Calculated properties

r2SCAN gives Cs2Te4O9 (P1) an atomic volume of 20 Å³ per atom.
a learned potential, quasi-harmonic to first order, on a structure that the potential relaxed and DFT didn't gives DyMg5CuAg3 intermetallic (P4mm) an αL (directional avg., 300 K, ML potential) of 21.0 ppm/°C, a MLIP-predicted mode-averaged Gruneisen parameter at room temperature of 1.73, a MLIP-predicted isochoric thermal pressure coefficient at room temperature of 3.53 MPa/K, an αa(300 K) from a machine-learned interatomic potential of 26.0 ppm/°C, a MLIP-predicted axial thermal expansion coefficient αb at room temperature of 26.0 ppm/°C and a coefficient of linear thermal expansion parallel to c at room temperature (machine learning force field) of 11.0 ppm/°C.
r2SCAN with independent particles and HSE06's gap, at 589 nm gives CdSiSe3 (I-42d) a birefringence at 589 nm (if below the direct band gap) of 0.060 and a sub-direct-gap refractive index n(589 nm) of 2.61.
HSE06 predicts that YHS (P-6m2) has an atomic volume of 15 Å³ per atom.
r2SCAN gives ThCoB (P4/nmm) (remark: the magnetic order is undecided) a total magnetic moment per atom of 0.1 μB per atom.
r2SCAN+rVV10 gives Cs2NbSCl5 (I4mm) a crystallographic density Dx of 3.53 g/cm^3, an energy relative to competing phases of -17 meV/atom and an energy of cohesion of 3.93 eV per atom.
r2SCAN predicts that Li3BaZn2 intermetallic (P-3m1) has a total magnetic moment per atom of 0.1 μB per atom.
r2SCAN gives BaNi2 intermetallic (P6/mmm) a crystallographic density Dx of 6.52 g/cm^3, an energy of cohesion of 3.64 eV per atom and a total density of states (TDOS) at EF of 0.279 per eV per atom.
r2SCAN+rVV10 gives TlMgVO4 (Pnma) a ΔEf of -2.3 eV per atom.
r2SCAN, with a core hole gives TiRuH3 (titanium ruthenium hydride) (Cmcm) (element: Ti) an average Ti 2p3/2 binding energy (core-hole method) of 454.80 eV and a ΔEB of Ti 2p3/2 (max − min over sites) of 0.00 eV.
r2SCAN+rVV10 predicts that ReAlSi (P4/nmm) has a ΔEf of -0.5 eV per atom.
r2SCAN gives Ag2CdO(CO3) (Pmn2_1) an ion-clamped dielectric constant (r²SCAN) of 5.54.
r2SCAN gives Ba2PbHfO6 (barium lead hafnium oxide) (Fm-3m) an atomic volume of 15 Å³ per atom.
r2SCAN gives TaNb2Sn intermetallic (P4_2/mmc) a crystallographic density Dx of 10.83 g/cm^3, an energy relative to competing phases of -4 meV/atom, an energy of cohesion of 6.20 eV per atom and a total density of states (TDOS) at EF of 1.07 per eV per atom.
DD-r2SCANH with spin-orbit coupling gives tetragonal TlReO4 a DD-r2SCANH minimum direct gap minus fundamental gap of 0.07 eV.
r2SCAN+rVV10 gives PbIn2S4 (lead indium sulfide) (Fd-3m) a hole effective mass in the heaviest direction of 0.76 m₀, a splitting between the top two valence bands at the VBM of 0.20 eV, a minimum interband spacing to the next-higher band over near-edge electron states of 0.00 eV, a minimum VB1–VB2 splitting over states near the VBM of 0.00 eV and an average effective mass of the heavier carrier of 0.76 m₀.
HSE06 gives CsTe2O6 (R-3m) a theoretical bandgap energy of 1.5 eV. In the lab, CsTe2O6 (R-3m) shows a band gap of 1.36 eV (powder, diffuse reflectance).
r2SCAN+rVV10 predicts that Si5B2O13 (C2) has an atomic volume of 14 Å³ per atom.
r2SCAN predicts that Sc3HfC2 (scandium hafnium carbide) (R-3m) has a crystallographic density Dx of 5.42 g/cm^3, an energy relative to competing phases of 47 meV/atom, an energy of cohesion of 6.22 eV per atom and a total density of states (TDOS) at EF of 0.59 per eV per atom.
isotropic Eliashberg theory in r2SCAN gives MgZr6CdAl2 intermetallic (Cmmm) an isotropic Migdal–Eliashberg critical temperature of 2.0 K.
r2SCAN predicts that SrAl4 intermetallic (I4/mmm) has an electron–phonon coupling constant times mean square phonon energy of 171 meV² and an Allen-Dynes logarithmic average frequency ωln calculated with the r2SCAN functional of 15.4 meV.
r2SCAN predicts that BaMg2V2O8 (barium magnesium vanadium oxide) (I4_1/acd) has a total magnetic moment per atom of 0.0 μB per atom.
HSE06 gives Bi2SnTe4 (R-3m) a theoretical direct band gap of 0.84 eV.
r2SCAN gives CsLi3Cl4 (cesium lithium chloride) (I-4m2) a maximum electromechanical coupling coefficient k_t² of 1.4 %, a highest longitudinal piezoelectric charge constant of 5.7 pC/N, a highest longitudinal piezoelectric stress constant of 0.17 C/m2, a highest e31,f of a substrate-clamped film of 0.17 C/m2, a piezoelectric voltage coefficient g33 along the direction of its maximum of 116.7 mV m/N and a largest ratio of the squared effective piezoelectric coefficient e31,f to the absolute permittivity of 0.6 GPa.
r2SCAN gives Li2LaPd2 intermetallic (I4/mmm) a total magnetic moment per atom of 0.0 μB per atom.
r2SCAN+rVV10, for the best-conducting or the mean polarisation predicts that Z-phase CrNbN has a lowest plasmon energy ħω_p (highest-conductivity or averaged polarization) of 17.51 eV.
r2SCAN+rVV10 predicts that Cd2SeCl2 (P-3m1) has a splitting between the top two valence bands at the VBM of 0.00 eV, a minimum interband spacing to the next-higher band over near-edge electron states of 2.93 eV, a minimum VB1–VB2 splitting over states near the VBM of 0.00 eV, an energy of the lowest opposite-spin conduction state above the conduction band minimum of 0.00 eV, a depth of the highest opposite-spin valence state below the valence band maximum of 0.00 eV and an average in-plane electron effective mass of 0.27 m₀.
r2SCAN predicts that YThC4 (P4/mmm) has a crystallographic density Dx of 6.91 g/cm^3, an energy relative to competing phases of 71 meV/atom, an energy of cohesion of 7.09 eV per atom and a total density of states (TDOS) at EF of 0.35 per eV per atom.
r2SCAN+rVV10 predicts that LaAgGeS4 (Ama2) has an atomic volume of 23 Å³ per atom.
r2SCAN predicts that BaAgIn2Bi intermetallic (I4mm) has an atomic volume of 30 Å³ per atom.
r2SCAN+rVV10, for the best-conducting or the mean polarisation gives YCo2B2 (yttrium cobalt boride) (I4/mmm) (remark: above a zero of ε1 at 2.36 eV that is too damped to count) a lowest plasmon energy ħω_p (highest-conductivity or averaged polarization) of 14.51 eV.
r2SCAN+rVV10 gives LuScW2N6 (lutetium scandium tungsten nitride) (Pc) (remark: without LO-TO splitting) a maximum zone-center phonon frequency (no LO-TO splitting) of 968 cm-1.